Computed values

When a Cd dopant on a Ga site (Cd_{Ga}) in ordered Ga0.25Sc0.75N (Pmm2) (1 in 4) is calculated with SevenNet-0 (machine-learned potential), the energy of substitution is 1.62 eV. When zinc-blende Si0.5Ge0.5 is calculated with DFT (LDA), the computed energy band gap is 0.51 eV. In the lab, Si0.5Ge0.5 (alloy, amorphous) shows an optical gap of 1.45 eV (film, hydrogenated a-Si,Ge:H, about 50 at.% Ge, glow discharge, Tauc plot). We ran DFT (LDA) on Cu3InO2(1 0 0) (P2) (4.5 Å film) and found that its ionization potential is 5.27 eV. We ran DFT (LDA) on ZnTe(10-10) (P6_3mc) (3.7 Å film) (remark: doubtful: it includes the strain energy of another functional's geometry) and found that its surface energy γ is 0.41 J/m². When ZnTe (F-43m) is measured, the surface energy is 0.56 J/m² ((110) face, fracture energy, fracture experiments). When Ni2LaSi2(1 0 0) (I4/mmm) (4.1 Å film) is calculated with DFT-PBEsol, the work function φ is 3.86 eV. When Mn3Si(1 1 0) (Fm-3m) (7.9 Å film) is calculated with PET-OMat-S (machine-learned potential), the surface energy γ is 2.29 J/m². When PtIrGeSi (Pmn2_1) is calculated with MACE-MPA-0 (machine-learned potential), the min. optical phonon freq. at Γ (imag. as negative) is 55.62 1/cm. When the neutral H interstitial (H_{i}) in WS2 (P6_3/mmc) (24-atom cell) is calculated with DFT-PBE, the computed largest energy gap near the Fermi level is 0.503 eV and the computed HOMO-LUMO energy gap ΔEHL is 0.000 eV. Measurements on WS2 (P63/mmc) find a band gap of 1.3 eV (single crystal, p-type). We ran DFT (LDA) on Mg3La (Fm-3m) and found that its density of states N(E) averaged over approximately EF ± 0.4 eV is 0.445 states/eV per atom. When Fe substituting for Zn in wurtzite ZnS (P63mc) (25% Fe) is calculated with DFT-PBEsol, the computed HOMO-LUMO energy gap ΔEHL is 0.000 eV. When Ti2C (R-3m) is calculated with MACE-MPA-0 (machine-learned potential), the formation enthalpy is -0.69 eV per atom. When a neutral Si-site vacancy (V_{Si}) (site 1 of 4) in GeSi2N4 (Pm) (28-atom cell) is calculated with DFT-r2SCAN, the computed largest energy gap near the Fermi level is 2.598 eV and the computed HOMO-LUMO energy gap ΔEHL is 0.000 eV. We ran DFT-PBEsol on SrAgSF (P4/nmm) and found that its average volume per atom is 18.2 Å3/atom. When Au3Pd (Fm-3m) is calculated with DFT-PBE, the formation enthalpy is -0.05 eV per atom. As measured, Au3Pd (alloy, Fm-3m) has a formation enthalpy of -32 kJ/mol (298 K, direct reaction calorimetry). We ran DFT-PBEsol on a (001) film of Ru2Al3 (about 14 Å thick) (remark: doubtful) and found that its density of states N(E) averaged over approximately EF ± 0.2 eV is 0.206 states/eV per atom. When ordered FeSe0.5Te0.5(1 0 0) (Pmmn) (5.8 Å film) is calculated with DFT (LDA), the net magnetic moment μ is 0.72 μB/atom. We ran PBEsol+D3 on ZnCdIn4S8 (F-43m) and found that its average volume per atom is 21.4 Å3/atom. When WNbSi4(1 0 0) (C2/m) (12.1 Å film) is calculated with DFT-PBE, the average nearest-neighbor distance ⟨dNN⟩ is 2.583 Å, the vertical distance between the film's topmost and bottommost nuclei is 10.44 Å and the shortest interatomic distance d_min is 2.534 Å. We ran rSCAN on a S dopant on an O site (S_{O}) in Zr3O (P6_322) (1 in 6) and found that its density of states N(E) averaged over approximately EF ± 0.4 eV is 0.641 states/eV per atom. When a (110)-oriented film of CdTe (about 9 Å thick) is calculated with DFT-PBEsol, the ionization potential is 5.33 eV. When the (001) surface of MoFe2B4 (Immm) (6.3 Å film) is calculated with optB86b-vdW, the density of states N(E) averaged over approximately EF ± 0.2 eV is 0.596 states/eV per atom, the degree of spin polarisation around EF is -26.31 % and the maximum atom-resolved spin moment is 1.536 μ_B. We ran DFT-r2SCAN on Ta2O5(0 1 0) (Pmmn) (19.7 Å film) and found that its surface energy γ is 0.82 J/m². When a neutral Se-site vacancy (V_{Se}) (site 2 of 3) in Bi2Se3 (Pnma) (40-atom cell, Bi-rich) is calculated with r2SCAN+D4 (remark: doubtful: it includes the strain energy of another functional's geometry), the formation energy is 1.06 eV. When the (110) surface of rock-salt TiC (Fm-3m) (6.1 Å film) is calculated with DFT (LDA), the work function φ is 3.98 eV. As measured, it has a work function of 3.7 eV ((110) face). We ran optB88-vdW on a 2D sheet of NbSe2 (P6_3/mmc) (1 layer) and found that its work function φ is 5.73 eV. As measured, NbSe2 (P63/mmc) has a work function of 5.9 eV. We ran DFT-PBE on ordered Ga0.6Al0.4P(0 1 0) (Cm) (7.7 Å film) and found that its E_vac − E_CBM is 4.26 eV. We ran DFT (LDA) on HfCaSi2(0 1 0) (Amm2) (8.0 Å film) and found that its work function φ is 3.84 eV. When a (111) film of NbCd3 (about 12 Å thick, with Zn for the outermost Cd) is calculated with DFT-PBEsol, the average nearest-neighbor distance ⟨dNN⟩ is 2.836 Å, the height difference Δz between the highest and lowest atoms is 9.419 Å and the nearest-neighbor distance between a substituted site and the rest of the film is 2.760 Å. We ran DFT-r2SCAN on Nb2Ta2TiN5 (I4/mmm) and found that its density of states N(E) averaged over approximately EF ± 0.4 eV is 0.435 states/eV per atom. We ran DFT (LDA) on a 2D sheet of SnHfS3Se (Cm) (1 layer) (remark: doubtful) and found that its work function φ is 6.40 eV. We ran DFT-PBE on InCuNi(11-20) (P3m1) (4.2 Å film) and found that its density of states N(E) averaged over approximately EF ± 0.2 eV is 0.595 states/eV per atom. We ran SCC-DFTB (tight binding) on the (110) surface of Ag (Fm-3m) (10.0 Å film) and found that its computed energy band gap is 0.00 eV. As measured, bulk Ag (Fm-3m) has a band gap of 0 eV (a metal, no gap).